Computed values

HgAsI (P2₁/m)
functional: rev-vdW-DF2
volume per atom: 32 Å^3/atom

Mg₂MnPd₆ (P4₂/mnm)
functional: r²SCAN
volume per atom: 15 Å^3/atom

MnFe14Si (Cmmm)
functional: r²SCAN
volume per atom: 12 Å^3/atom

chalcopyrite CuGaTe2 (I-42d)
functional: GGA-PBEsol
volume per atom: 27 Å^3/atom

LaNiAs (P63/mmc)
functional: r²SCAN
volume per atom: 21 Å^3/atom

K₂SbF₅ (potassium pentafluoroantimonate) (Cmcm)
functional: r²SCAN
volume per atom: 17 Å^3/atom
experimental value: volume = 17.31 Å³/atom (diffraction)

Mg₅Au₄Zn₄ (I4/m)
functional: r²SCAN
volume per atom: 18 Å^3/atom

Nd2Ru2O7 (Fd-3m)
functional: r²SCAN
volume per atom: 13 Å^3/atom

half-Heusler HfCoBi
functional: r²SCAN+rVV10
volume per atom: 19 Å^3/atom

Co4Al3Sn (R-3m)
functional: r²SCAN
volume per atom: 12 Å^3/atom

B35 CoSn
functional: r²SCAN
volume per atom: 17 Å^3/atom

Ag2SnTe2S (Cc)
functional: r²SCAN
volume per atom: 30 Å^3/atom

Y₄IrCu₃ (Im-3m)
functional: r²SCAN
volume per atom: 20 Å^3/atom

BaB₂S₃O₁₃ (Pnma)
functional: r²SCAN
volume per atom: 13 Å^3/atom

YRh₃In₂ (P-3m1)
functional: r²SCAN
volume per atom: 17 Å^3/atom

Ca₁₂Ga₁₄O₃₃ (I-4)
functional: r²SCAN
volume per atom: 16 Å^3/atom

MgSeO₄ (magnesium selenate) (Pnma)
functional: r²SCAN
volume per atom: 12 Å^3/atom

Mn₂Pd₄InSn (R-3m)
functional: r²SCAN
volume per atom: 16 Å^3/atom

Ni₂Te₄Br (R-3m)
functional: r²SCAN+rVV10
volume per atom: 24 Å^3/atom

MgZr₄N (C2/c)
functional: r²SCAN
volume per atom: 20 Å^3/atom

RaMn₂P₂ (I4/mmm)
functional: r²SCAN
volume per atom: 22 Å^3/atom

HfCuSi₂ (P4/nmm)
functional: r²SCAN
volume per atom: 15 Å^3/atom

Zr₆CN₂ (C2/m)
functional: r²SCAN
volume per atom: 17 Å^3/atom

Zn₂SiSe₄ (I-42m)
functional: r²SCAN
volume per atom: 24 Å^3/atom